Simulation summary

InTe (space group Fm-3m) | r2SCAN+rVV10 | cell volume per atom: 29.6 Å^3/atom; vs lab value: volume = 29.22 Å³/atom (diffraction)